First-principles data

B7C10N3 [#115]
functional: DFT-r2SCAN
magnetic moment: 0.0 μB/atom

Sr3LuTa7O22 [#149]
functional: DFT-r2SCAN
ΔEf: -3.3 eV per atom

LiLa2NTe2 [#72]
functional: DFT-PBE
magnetic moment: 0.0 μB/atom

NaLiO [#62]
functional: DFT-r2SCAN
magnetic moment: 0.0 μB/atom

Rb2SnAs2 [#72]
functional: DFT-PBE
ΔEf: -0.4 eV per atom

Tl2Ag2TiS4 [I-42m]
functional: r2SCAN+rVV10
computed VBM–CBM gap: 1.9 eV

Cr3Ir4O14 [#136]
functional: r2SCAN+U
ΔEf: -1.5 eV per atom

Cs2LiAlF6 [#166]
functional: DFT-r2SCAN
density ρ: 4.39 g/cm^3
energy of cohesion: 4.61 eV per atom

EuAl2Si2 [#164]
functional: DFT-r2SCAN
remark: the magnetic order is undecided
magnetic moment: 1.4 μB/atom
measured: saturation moment per atom = 1.4 μB (single crystal, in a saturating field, 2 K, SQUID magnetisation)

LiMgHf3F15 [Pm], no spin
functional: DFT-r2SCAN
computed direct band gap: 5.56 eV

ordered HfTe0.5S1.5 [#156]
functional: DFT-r2SCAN
minimum directional plasma frequency: 0.02 eV
ωp (maximum over directions): 2.36 eV
root mean square Fermi velocity: 5.30 10⁵ m/s
ρλ figure of merit: 84.4 10⁻¹⁶ Ω m²
ρλ along the best axis: 56.3 10⁻¹⁶ Ω m²
current spin polarization P (majority minus minority): 0.0 %

NiPS [#92]
functional: DFT-r2SCAN
ΔEf: -0.4 eV per atom